DFT results

* LiF (Fm-3m): rev-vdW-DF2 modulus of elasticity in shear (isotropic) 51.9 GPa, Young's modulus (isotropic average) 125 GPa, polycrystalline Poisson's ratio ν 0.204, elastic modulus C11 123 GPa, elastic modulus C12 44.0 GPa, elastic modulus C13 44.0 GPa [measured: shear modulus 45 GPa, Young's modulus 110 GPa, Poisson's ratio 0.214, C11 113.97 GPa (NaCl type, single crystal, 298 K), C12 42 GPa (300 K)]
* hexagonal close-packed Tm: rev-vdW-DF2 modulus of elasticity in shear (isotropic) 31.8 GPa, Young's modulus (isotropic average) 78.2 GPa, polycrystalline Poisson's ratio ν 0.230, elastic modulus C11 90.7 GPa, elastic modulus C12 27.9 GPa, elastic modulus C13 25.2 GPa [measured: shear modulus 30.5 GPa (hexagonal), Young's modulus 74 GPa (hexagonal), Poisson's ratio 0.213 (hcp), C11 92.5 GPa (ultrasonic velocities at room temperature), C12 33.5 GPa (ultrasonic velocities at room temperature)]
* B1 ClRb: BLYP modulus of elasticity in shear (isotropic) 7.36 GPa, Young's modulus (isotropic average) 18.5 GPa, polycrystalline Poisson's ratio ν 0.257, elastic modulus C11 27.8 GPa, elastic modulus C12 5.2 GPa, elastic modulus C13 5.2 GPa [measured: shear modulus 7.63 GPa, Young's modulus 19 GPa (polycrystal, 298 K), Poisson's ratio 0.295 (rock salt, 298 K, Hill average of single-crystal elastic constants, ultrasonic pulse), C11 36.4 GPa (295 K), C12 6.15 GPa (NaCl structure, single crystal, 298 K, adiabatic, ultrasonic)]
* fcc Pb: PBE+D3 modulus of elasticity in shear (isotropic) 12.9 GPa, Young's modulus (isotropic average) 35.3 GPa, polycrystalline Poisson's ratio ν 0.370, elastic modulus C11 53.8 GPa, elastic modulus C12 40.9 GPa, elastic modulus C13 40.9 GPa [measured: shear modulus 5.59 GPa (cast), Young's modulus 16 GPa (fcc, 298 K), Poisson's ratio 0.44 (polycrystal, 295 K), C11 49.66 GPa (fcc, single crystal, 296 K, adiabatic), C12 42.3 GPa (at room temperature, on a single crystal)]